Calculated properties

Compound; Symmetry; Functional; Result; expt.
AlLiO₂; P4₁2₁2, tetragonal; MS2; "unit-cell edge length a 5.153 Å; lattice parameter c 6.232 Å"; a = 5.181, c = 6.309 Å (γ-NaAlO2 type)
jalpaite (Ag₃CuS₂); -; BEEF-vdW; "unit-cell edge length a 9.026 Å; lattice parameter c 11.840 Å"; a = 8.637, c = 11.769 Å (powder XRD)
tetragonal BiBrO; P4/nmm, tetragonal; LAK; "unit-cell edge length a 3.987 Å; lattice parameter c 8.526 Å"; a = 3.915, c = 8.076 Å (tetragonal)
rock-salt BrRb; Fm-3m, cubic; PET-OMAD, harmonic, on a structure that the potential relaxed and DFT didn't; ν_TO(Γ) 83.9 1/cm; zone-centre TO phonon 88 cm⁻¹ (infrared reflectivity oscillator fit)
double perovskite Ca₂InNbO₆; -; PBE0; "unit-cell edge length a 5.510 Å; unit cell dimension b 5.708 Å; lattice parameter c 9.650 Å; β angle 124.94 °"; -
rock-salt LaS; Fm-3m; BLYP; V/N 27 A^3/atom; volume 24.24 Å³/atom (diffraction)
B₁₁Ba₄FO₂₀; Cmc2₁, orthorhombic; GGA-PBE; formation enthalpy -2.7 eV atom⁻¹; -
rock-salt BrNa; -; PET-OMat (a learned potential that was trained on PBE), at its own relaxed structure and not DFT's; formation enthalpy -1.6 eV atom⁻¹; formation enthalpy -361 kJ/mol (compiled standard enthalpy)
MgCu2-type Ni₂Sc; -; GGA-PBEsol; V/N 13 A^3/atom; volume 13.84 Å³/atom (diffraction)
AlClO; Pmmn, orthorhombic; HSE06+D3; calculated E_g^dir 7.74 eV; -
L12 FePt₃; Pm-3m, cubic; HSEsol; net magnetic moment μ 1.3 μB per atom; Fe0.25Pt0.75 (alloy, Fm-3m): saturation moment per atom 0.94 μB (4.2 K, magnetization)
alpha-AgGaO₂; R-3m, rhombohedral; optB88-vdW; V/N 12 A^3/atom; AgGaO2 (Pna21): volume 13.59 Å³/atom (293 K, diffraction)
half-Heusler HfCoSb; F-43m; r²SCAN; formation enthalpy -0.7 eV atom⁻¹; -
wurtzite ZnS; P63mc; optB88-vdW; formation enthalpy -0.9 eV atom⁻¹; ZnS (sphalerite, F-43m): formation enthalpy -202.9 kJ/mol (298 K)
perovskite CuF₃K; I4/mcm, tetragonal; SCAN; formation enthalpy -2.4 eV atom⁻¹; -
Au₂Nb; P6/mmm, hexagonal; r2SCAN-L; formation enthalpy -0.1 eV atom⁻¹; -